Simulation summary

Formula	Symmetry	System	Functional	Calculated band gap E_g [eV]	experiment
Pb2ZrTiO6	P4/mmm	-	DFT (PBEsol)	1.6	-
CeNF	R-3m	-	hybrid DFT (HSE06)	2.2	-
C6H4S4	P-1, No. 2	pressure: 1.5 GPa	PBEsol+D3	1.6	-
MgCr2Cl6	C2/m, No. 12	-	rVV10	0.0	-
CaPt3B	P4mm	-	TM	0.0	-
CdMnSe2	Cm, No. 8	-	TASK	2.4	-
Sn3SeTe2	I4/mmm, No. 139	under uniaxial strain of +1.5% in the [001] direction, other dimensions fixed	DFT (PBEsol)	0.0	-
W3GaC2	P63/mmc	at 4 GPa	hybrid DFT (HSE06)	0.0	-
YRu2Cd3	P6/mmm, No. 191	pressure: 10 GPa	HISS	0.0	-
S	P2_1/c, No. 14	+2% biaxial strain parallel to (010), zero out-of-plane strain	r2SCAN+D4	2.6	unstrained S (Fddd): band gap = 2.65 eV (direct)
BaAlBO3F2	P6_3/m, No. 176	pressure: 4 GPa	DFT (PBEsol)	6.6	BaAlBO3F2 (P-62c) at ambient pressure: optical gap = 7.52 eV (UV absorption edge)
YFeGa	P4/nmm	+2% biaxial strain in the (110) plane, other dimensions held	DFT (PBEsol)	0.0	-
orpiment (As2S3)	-	under uniaxial strain of -1.2% in the [001] direction	GW (G0W0 from HSE06)	3.0	unstrained As2S3 (monoclinic, P21/c): band gap = 2.5 eV
C10H16N2S2	P-1	at 1 GPa	HSE06+D3	3.5	-
Ba3CaHf2S8	P-3m1	-	DFT (LDA)	2.1	-
C10H2Cl2O2S2	P2_1/c, No. 14	pressure: 8 GPa	N12-SX	0.8	-